Crystal; Symmetry; Case; Theory; Result; lab value
cubic perovskite strontium hafnate; -; -; SevenNet-0 (machine-learned potential); "isotropic shear modulus μ (Hill approximation) 96.44 GPa; Young's modulus (Voigt–Reuss–Hill average) 242.8 GPa; C11 337.0 GPa; C12 83.20 GPa; C44 80.17 GPa; νH 0.259"; "SrHfO3 (orthorhombic perovskite, Pnma): shear modulus 87.9 GPa (ceramic, 298 K, 91% dense, ultrasonic pulse-echo); SrHfO3 (perovskite, Pnma): Young's modulus 220 GPa (polycrystal, 91% dense)"
RuNiGe₄; R3̄m; -; MACE-MPA-0 (machine-learned potential); "isotropic shear modulus μ (Hill approximation) 26.34 GPa; Young's modulus (Voigt–Reuss–Hill average) 73.72 GPa; C11 150.3 GPa; C12 101.9 GPa; C13 105.5 GPa; C33 180.2 GPa"; -
Ge₃Si₃N₈; R3; -; DFT (LDA); "isotropic shear modulus μ (Hill approximation) 132.1 GPa; Young's modulus (Voigt–Reuss–Hill average) 333.8 GPa; C11 448.8 GPa; C12 144.6 GPa; C13 109.8 GPa"; -
rock-salt aluminum antimonide; Fm3̄m; -; PET-OMAD-S (machine-learned potential); "isotropic shear modulus μ (Hill approximation) 19.33 GPa; Young's modulus (Voigt–Reuss–Hill average) 52.25 GPa; structural energy difference relative to the I4̄m2 form -16.97 meV/atom"; "AlSb (F-43m): shear modulus 31.9 GPa; AlSb (zincblende, F-43m): Young's modulus 79.4 GPa (isotropic polycrystal average)"
MgZnO₂; P3m1; -; DFT (PBEsol); "isotropic shear modulus μ (Hill approximation) 42.83 GPa; Young's modulus (Voigt–Reuss–Hill average) 115.8 GPa; structural energy difference relative to the Cm form 1.40 meV/atom"; -
CdMnSe2; I-42d; -; SevenNet-0 (machine-learned potential); "isotropic shear modulus μ (Hill approximation) 13.99 GPa; Young's modulus (Voigt–Reuss–Hill average) 38.55 GPa; νH 0.378; polycrystalline longitudinal sound velocity 3.833 km s⁻¹; polycrystalline shear wave velocity 1.698 km s⁻¹; θD from elastic constants 188.2 K"; -
Sn₃GeSi₂N₈; Pm; -; SevenNet-0 (machine-learned potential); "isotropic shear modulus μ (Hill approximation) 44.68 GPa; Young's modulus (Voigt–Reuss–Hill average) 120.9 GPa; νH 0.353; HV (empirical estimate) 6.747 GPa; polycrystalline longitudinal sound velocity 6.272 km s⁻¹; polycrystalline shear wave velocity 2.989 km s⁻¹"; -
fluorite-type ScH2; Fm-3m; -; PET-OMat-S (machine-learned potential); "isotropic shear modulus μ (Hill approximation) 47.84 GPa; Young's modulus (Voigt–Reuss–Hill average) 122.7 GPa; C11 132.5 GPa; C12 74.33 GPa; C44 66.80 GPa; νH 0.282"; -
Ta₈CN₇; Pm; -; PET-MAD-S 1.6 (machine-learned potential); "isotropic shear modulus μ (Hill approximation) 69.05 GPa; Young's modulus (Voigt–Reuss–Hill average) 188.2 GPa; νH 0.363; polycrystalline longitudinal sound velocity 5.104 km s⁻¹; polycrystalline shear wave velocity 2.366 km s⁻¹; θD from elastic constants 336.5 K"; -
TaGaSi; P3₂12; -; PET-OMat-S (machine-learned potential); "isotropic shear modulus μ (Hill approximation) 87.33 GPa; Young's modulus (Voigt–Reuss–Hill average) 218.8 GPa; C11 261.4 GPa; C12 53.94 GPa; C13 92.13 GPa; C33 355.5 GPa"; -
2H-SiGe; -; -; DFT (PBEsol); "isotropic shear modulus μ (Hill approximation) 56.08 GPa; Young's modulus (Voigt–Reuss–Hill average) 137.0 GPa; structural energy difference relative to the Pmm2 form 18.80 meV/atom; νH 0.221; HV (empirical estimate) 8.468 GPa"; -
Ga6SbPS4; C2/m; -; PET-MAD-S 1.6 (machine-learned potential); "isotropic shear modulus μ (Hill approximation) 15.41 GPa; Young's modulus (Voigt–Reuss–Hill average) 42.25 GPa; νH 0.371; polycrystalline longitudinal sound velocity 3.810 km s⁻¹; polycrystalline shear wave velocity 1.726 km s⁻¹; θD from elastic constants 218.2 K"; -
La₃InB; Pm3̄m; cell parameters taken from La₃InC; PET-OMat-S (machine-learned potential); "isotropic shear modulus μ (Hill approximation) 19.71 GPa; Young's modulus (Voigt–Reuss–Hill average) 52.52 GPa; C11 77.30 GPa; C12 39.53 GPa; C44 20.28 GPa; νH 0.332"; -
Gd3CSb; Pm-3m; -; PET-OMat-S (machine-learned potential); "isotropic shear modulus μ (Hill approximation) 49.72 GPa; Young's modulus (Voigt–Reuss–Hill average) 122.2 GPa; C11 166.5 GPa; C12 29.17 GPa; C44 39.97 GPa"; -
Be₂Cd₂Se₃Te; Pmm2; -; DFT (PBE); "isotropic shear modulus μ (Hill approximation) 24.88 GPa; Young's modulus (Voigt–Reuss–Hill average) 64.66 GPa; νH 0.299; polycrystalline longitudinal sound velocity 4.102 km s⁻¹; polycrystalline shear wave velocity 2.194 km s⁻¹"; -
Na₄RuIrO₆; C2; -; SevenNet-l3i5 (machine-learned potential); "isotropic shear modulus μ (Hill approximation) 42.65 GPa; Young's modulus (Voigt–Reuss–Hill average) 110.9 GPa"; -